Computed values

| formula | symmetry | theory | average volume per atom [Å³/atom] | experimental value |
|---|---|---|---|---|
| Hf2SeSF4 | No. 123 | PET-MAD-S 1.6 (machine-learned potential) | 21 | - |
| hcp Sc | P63/mmc | PET-OMAD-S (machine-learned potential) | 24 | volume = 25.00 Å³/atom (diffraction) |